{"compound": "LiGe(001) surface", "space_group": "I4_1/amd, no. 141", "system": "film 5.7 angstroms in thickness", "method": "DFT (PBE)", "remark": "doubtful: it includes the strain energy of another functional's geometry", "surface energy [J/m2]": 0.43}
{"compound": "inverse spinel Cd2SnO4", "space_group": "Imma", "system": "N substituting for O (next to 3 Cd and 1 Sn), 1 in 16", "method": "DFT (PBE)", "remark": "doubtful: the moment doesn't fit the electron count, so bands are partly filled on this k-mesh", "net spin moment of the cell [μB]": 1.111, "largest spin moment on one atom [μB]": 0.532}
{"compound": "Al5Cu3Rh2(010) surface", "space_group": "Cm, no. 8", "system": "film 8.2 angstroms in thickness", "method": "DFT (PBE)", "mean distance to the nearest neighbour [Å]": 2.485, "distance between the film's outermost nuclei [Å]": 6.263, "shortest distance between two atoms [Å]": 2.411}
{"compound": "Cd2Hg3Se2Te3", "space_group": "Cm", "system": "(010) surface, 9.2 Å film", "method": "DFT (PBE)", "electron affinity [eV]": 4.40}
{"compound": "alpha-cristobalite SiO2(100) surface", "system": "film 10.2 angstroms in thickness", "method": "DFT (PBE)", "calculated band gap [eV]": 2.25, "experimental value": "bulk SiO2 (quartz, P3121): band gap = 9.0 eV (approximate)"}
{"compound": "MoWSTe3", "space_group": "Pmc2_1, no. 26", "method": "PBE0@PBE", "calculated band gap [eV]": 1.66}
{"compound": "4H-Cu", "space_group": "P6_3/mmc, no. 194", "method": "rSCAN", "density of states within about 0.4 eV of the Fermi level [states/eV per atom]": 0.281}
{"compound": "ordered SnS0.5Te0.5(010) surface", "space_group": "Cm, no. 8", "system": "film 4.3 angstroms in thickness", "method": "PET-OMat-S (machine-learned potential)", "surface energy [J/m2]": 0.12}
{"compound": "Mo3Ta2C5", "space_group": "P-6m2, no. 187", "system": "O replacing C (site 3 of 3), 6.67% O-doped", "method": "DFT (PBEsol)", "density of states within about 0.4 eV of the Fermi level [states/eV per atom]": 0.371}
{"compound": "ZrSiC2(11-20) surface", "space_group": "P6_3mc, no. 186", "system": "film 8.2 angstroms in thickness", "method": "DFT (PBEsol)", "remark": "doubtful: the cells may differ in a second way, such as a distortion that only some of them made, so their differences needn't come from the stated change", "calculated band gap [eV]": 0.90}
{"compound": "ordered Hf0.5Zr0.5Cl4", "space_group": "P2, no. 3", "method": "PBE+D3(BJ)", "energy of mixing from HfCl4 and ZrCl4 in the P2/c structure [meV/atom]": -0.110}
{"compound": "Ga2SiTe", "space_group": "P3m1", "method": "DFT (PBE)", "volume [Å³/atom]": 26.8}
{"compound": "Al8CuCoRu2", "space_group": "P4/mmm, no. 123", "system": "neutral N interstitial, supercell size: 24 atoms, reference: pure elements", "method": "DFT (PBE)", "formation energy [eV]": -0.40}
{"compound": "Ti2SSe3", "space_group": "P3m1", "system": "neutral S vacancy, 24-atom cell, from the pure elements", "method": "PBE+D3(BJ)", "formation energy [eV]": 3.35}
{"compound": "CuCo(11-20) surface", "space_group": "P-6m2, no. 187", "system": "film 7.4 angstroms in thickness", "method": "DFT (PBE)", "work function [eV]": 3.88}
{"compound": "delafossite CuGaO2", "space_group": "R-3m", "system": "neutral Ga vacancy, 28-atom cell", "method": "B3LYP", "calculated widest gap near the Fermi level [eV]": 1.496, "calculated gap between filled and empty levels [eV]": 0.000, "net spin moment of the cell [μB]": 3, "largest spin moment on one atom [μB]": 0.435, "experimental value": "undoped CuGaO2 (R-3m): band gap = 2.55 eV (powder, optical absorption)"}